Simulation summary

According to r²SCAN+U, rhombohedral Ca$_{4}$Mn$_{2}$RuO$_{9}$ in R3 has a net magnetization of 0.00 μ_B/atom.

According to PBE0, cubic CaMoF$_{6}$ in Fm-3m has a bandgap calculated with the PBE0 hybrid functional of 3.05 eV.

At the r²SCAN level, KAgFeSe2 in Cccm shows a net magnetization of 0.00 μ_B/atom.

At the PBEsol+DMFT at 600 K, paramagnetic level, rhombohedral lanthanum titanium trioxide in R-3c (double counting: following, kelvin: 600) shows a DMFT gap in the paramagnetic phase of 0.0 eV, a DMFT quasiparticle mass enhancement m*/m$_{b}$ of 2.7, a Sommerfeld constant per formula unit calculated within DMFT of 19.5 mJ/(mol K²), a largest screened local moment along one axis from paramagnetic DMFT of 0.6 μB and a maximum instantaneous local moment along a single axis (DMFT) of 1.34 μB. Experimentally, LaTiO3 (orthorhombic perovskite, Pnma) has a band gap of 0.2 eV (Mott gap).

According to r²SCAN, KBiHfS4 in Pmma has an enthalpy of formation of -1.31 eV/atom.

According to r²SCAN+U, tetragonal Cr$_{2}$TaO$_{6}$ in P4$_{2}$/mnm has an enthalpy of formation of -2.59 eV/atom.

At the GGA-PBE level, T2-MgAl2C2 in P-3m1 shows a shear modulus μ of 89 GPa and a Young modulus of 219 GPa.

At the r²SCAN level, Y2Hf2O7 in Amm2 shows a ρ of 7.74 g/cm^3, an energy above the lowest-energy combination of other phases of 125 meV per atom and a cohesive energy (E$_{coh}$) of 7.46 eV/atom.

At the r²SCAN+U+rVV10 level, monoclinic Mn$_{2}$Si$_{2}$O$_{7}$ in Cm shows a net magnetization of 0.00 μ_B/atom.

According to HSE, tetragonal lithium gallium oxide in P4$_{1}$2$_{1}$2 has a theoretical E$_{g}$ of 5.12 eV. In experiments on LiGaO2 (Pna21), the band gap is 5.6 eV (powder, optical band gap).

At the r²SCAN+rVV10 level, trigonal CsBeVO$_{4}$ in P-3m1 shows an enthalpy of formation of -2.71 eV/atom.

According to HSE, KSbB2O6 in Cc has a cell volume per atom of 12.5 Å3/atom. Experimentally, it has a volume of 12.15 Å³/atom (293 K, diffraction).

At the r²SCAN level, rhombohedral MnUF$_{6}$ in R-3 shows a maximum local moment m$_{max}$ of 4.21 μB.

At the r²SCAN+U level, monoclinic Zn$_{2}$MnO$_{3}$ in Cm shows a maximum local moment m$_{max}$ of 4.00 μB, a spontaneous magnetization of 0.00 T and an energy of the lowest non-ferromagnetic order relative to the ferromagnetic state of -82 meV per magnetic atom.

At the HSEsol level, orthorhombic CsAgTe in Cmcm shows an enthalpy of formation of -0.69 eV/atom.

At the PBEsol+DMFT at 600 K with J = 0.65 eV level, infinite-layer SrFeO$_{2}$ (j: 0.65, double counting: following, kelvin: 600) shows a magnetic-ion PDOS normalized to the total DOS at the poorer DMFT gap edge (0 when the gap is absent or determined by a wide band) of 60 %.

At the r²SCAN level, cubic La$_{2}$MnAl in Fm-3m shows a net magnetization of 0.00 μ_B/atom.

According to r²SCAN, rhombohedral LaY$_{2}$Ir$_{7}$B$_{2}$ in R-3m has a bulk modulus K of 219 GPa.

According to GGA-PBEsol, tetragonal Ni$_{3}$PdS$_{4}$ in P4$_{2}$/m (compare: mixture) has a V$_{PBEsol}$ of 14.65 Å3/atom and an E$_{form}$ at the PBEsol level of -0.358 eV/atom.

According to GGA-PBE, CsCd4As3 in P4/mmm has an enthalpy of formation of -0.26 eV/atom.

At the GGA-PBE level, hexagonal lithium peroxide shows a bulk modulus K of 72 GPa. When it is measured, the bulk modulus is 94.77 GPa (powder, synchrotron XRD in a diamond anvil cell to 57 GPa).

According to HSE, trigonal Cs$_{2}$LiGaF$_{6}$ in P-3m1 has a theoretical E$_{g}$ (direct) of 8.62 eV, a ρ of 4.30 g/cm^3 and an energy above the lowest-energy combination of other phases of -2 meV per atom.

At the r²SCAN+U level, trigonal LiCo$_{2}$F$_{6}$ in P312 shows an enthalpy of formation of -2.45 eV/atom.

At the HSE level, rhombohedral LiLuTe$_{2}$ in R-3m shows a cell volume per atom of 27.8 Å3/atom.